{"formula": "rhombohedral YSc2Al2N5", "sg": "R3m, rhombohedral", "xc": "DFT (PBE)", "remark": "doubtful: the gap is so narrow that the bands may be inverted", "direction-averaged hole mass mh (harmonic mean) [m0]": 0.435}
{"formula": "cubic Cs2HgInBr6", "sg": "Fm-3m, cubic", "case": "under an applied pressure of 1.5 GPa", "xc": "DFT (PBEsol)", "calculated energy band gap [eV]": 0.00}
{"formula": "Ge5Sn7", "sg": "P3m1", "xc": "DFT (PBE)", "cell volume per atom [Å³ per atom]": 31.2}
{"formula": "monoclinic Ga2NAs", "sg": "C2/m, monoclinic", "xc": "PET-OMat-S (machine-learned potential)", "cell volume per atom [Å³ per atom]": 17.5}
{"formula": "orthorhombic Ge2N2O", "sg": "Imm2, orthorhombic", "case": "[010] axis strained uniaxially by -1.5%", "xc": "PET-MAD-S 1.6 (machine-learned potential)", "cell volume per atom [Å³ per atom]": 13.7, "expt.": "unstrained Ge2N2O (Cmc21): volume 13.68 Å³/atom (diffraction)"}
{"formula": "tetragonal CoPtCu", "sg": "I4mm, tetragonal", "xc": "EAM (force field)", "K0 [GPa]": 173}
{"formula": "B2 YZn", "sg": "Pm-3m", "xc": "SevenNet-0 (machine-learned potential)", "longitudinal wave speed cL in a polycrystal [km/s]": 3.966, "vt (polycrystal) [km/s]": 1.908, "Debye temperature ΘD from the average sound velocity [K]": 224.6, "expt.": "Debye temperature 307 K (from the elastic constants, on a single crystal)"}
{"formula": "cubic CsLi2Sb", "sg": "Fm-3m, cubic", "xc": "SCAN", "calculated direct band gap [eV]": 1.529}
{"formula": "AgAl", "sg": "R-3m", "case": "started as R-3m", "xc": "DFT (PBE)", "DOS within ~0.2 eV of EF [states/eV per atom]": 0.293, "relative energy vs. the Cmmm polymorph [meV/atom]": -52.98}
{"formula": "AlBSb2", "sg": "C2/m", "xc": "rev-vdW-DF2", "theoretical density [g/cm^3]": 5.163, "mean nearest-neighbor separation [angstrom]": 2.244, "a [angstrom]": 27.42, "b [angstrom]": 3.868, "lattice parameter c [angstrom]": 6.902, "conventional-cell β [deg]": 98.61}
{"formula": "rhombohedral lanthanum aluminate (LaAlO3)", "sg": "R-3, rhombohedral", "xc": "WC", "calculated direct band gap [eV]": 4.219, "expt.": "LaAlO3 (perovskite, R-3c): band gap 5.6 eV"}
{"formula": "tetragonal NaFeNb2O6", "sg": "P4/mmm, tetragonal", "case": "under an applied pressure of 5 GPa", "xc": "DFT (PBE)", "relative volume change [%]": -2.513}
{"formula": "GaAlPAs", "sg": "Pmm2", "case": "-0.8% uniaxial strain along [010]", "xc": "DFT (PBEsol)", "maximum distance from P to its first-shell neighbors [angstrom]": 2.379, "average strain perpendicular to the loading direction [%]": 0.197}
{"formula": "zinc blende gallium nitride", "sg": "F-43m, cubic", "xc": "DFT-LDA", "K0 [GPa]": 198, "expt.": "GaN (wurtzite, P63mc): bulk modulus 195 GPa"}
{"formula": "monoclinic MnFePd3Pt3", "sg": "P2/m, monoclinic", "xc": "DFT (PBEsol)", "theoretical density [g/cm^3]": 14.78, "mean nearest-neighbor separation [angstrom]": 2.705, "a [angstrom]": 5.438, "b [angstrom]": 3.857, "lattice parameter c [angstrom]": 5.440, "conventional-cell β [deg]": 90.13}
{"formula": "rhombohedral ordered CdS0.75Se0.25", "sg": "R3m, rhombohedral", "case": "(0001) plane strained biaxially by +2%", "xc": "DFT (PBE)", "cell volume per atom [Å³ per atom]": 27.6}
{"formula": "WReS4", "case": "atomically thin sheet, uniaxial strain of +2% in the sheet plane, transverse to the shortest primitive vector", "xc": "r2SCAN meta-GGA", "calculated energy band gap [eV]": 0.00}
{"formula": "tetragonal ScBN2", "sg": "P4/mmm, tetragonal", "xc": "DFT (PBEsol)", "softest optical mode frequency at q = 0 (negative if unstable) [1/cm]": -742.0}
{"formula": "monoclinic Ti5S8", "sg": "C2/m, monoclinic", "xc": "GFN1-xTB (tight binding)", "remark": "doubtful: it relaxed to a cell whose proportions differ from the given one's by over 8%", "cell volume per atom [Å³ per atom]": 17.7}
{"formula": "Cs3RbClI3", "sg": "R-3m", "xc": "r2SCAN meta-GGA", "calculated energy band gap [eV]": 4.41}
{"formula": "hexagonal ordered Mo0.5W0.5S2", "sg": "P-6m2, hexagonal", "case": "(0001) plane strained biaxially by +1%", "xc": "GW (G0W0@PBE)", "calculated energy band gap [eV]": 1.28, "expt.": "unstrained Mo0.5W0.5S2 (alloy, P63/mmc): band gap 1.4 eV (photoluminescence at ambient conditions)"}
{"formula": "orthorhombic AgAuSn8", "sg": "C222, orthorhombic", "xc": "DFT (PBEsol)", "theoretical density [g/cm^3]": 8.364, "mean nearest-neighbor separation [angstrom]": 2.859, "a [angstrom]": 6.506, "b [angstrom]": 11.68, "lattice parameter c [angstrom]": 6.558, "mean Ag-site bond distance (CN = 8) [angstrom]": 2.880}
{"formula": "orthorhombic AuInF4", "sg": "Cmmm, orthorhombic", "xc": "B3LYP", "calculated energy band gap [eV]": 1.76}
{"formula": "hexagonal Mg6SiO8", "sg": "P63mc, hexagonal", "xc": "DFT (PBE)", "theoretical density [g/cm^3]": 2.253, "mean nearest-neighbor separation [angstrom]": 1.837, "a [angstrom]": 6.875, "lattice parameter c [angstrom]": 10.87, "mean Mg-site bond distance (CN = 2) [angstrom]": 1.976}
{"formula": "orthorhombic YIn2N3", "sg": "Immm, orthorhombic", "case": "(001) plane strained biaxially by +1.6%", "xc": "HSE06@PBE", "calculated energy band gap [eV]": 1.00}
{"formula": "monoclinic CuAl7", "sg": "C2/m, monoclinic", "case": "under an applied pressure of 1.5 GPa", "xc": "DFT (PBEsol)", "maximum distance from Cu to its first-shell neighbors [angstrom]": 2.794, "relative volume change [%]": -1.596}
{"formula": "trigonal MgCd2CoO4", "sg": "P3m1, trigonal", "xc": "HSE06 hybrid DFT", "remark": "not the ground state", "max. atomic spin moment ms [μB]": 2.494}
{"formula": "cubic perovskite rubidium zinc fluoride", "case": "(110) plane strained biaxially by +2%", "xc": "DFT (PBE)", "static relative permittivity": 10.1}
{"formula": "rutile SnO2", "sg": "P42/mnm", "xc": "r2SCAN meta-GGA", "remark": "without LO-TO splitting", "ω_max(Γ) [1/cm]": 763, "expt.": "highest zone-centre phonon 777 cm⁻¹ (rutile, single crystal, B2g mode)"}
{"formula": "Na2Si2O5", "sg": "P4/mmm", "case": "+1% biaxial strain in the (100) plane", "xc": "DFT (PBE)", "elastic strain energy [meV/atom]": -1.503, "mean in-plane stress σ∥ (positive = tensile) [GPa]": -2.499}
{"formula": "monoclinic TaNb7C4N4", "sg": "C2, monoclinic", "xc": "DFT (PBEsol)", "heat of formation [eV per atom]": -0.83}
{"formula": "rhombohedral carbon (C)", "sg": "R-3m, rhombohedral", "case": "(0001) plane strained biaxially by -2%", "xc": "DFT-LDA", "elastic strain energy [meV/atom]": 29.27, "mean in-plane stress σ∥ (positive = tensile) [GPa]": -27.85}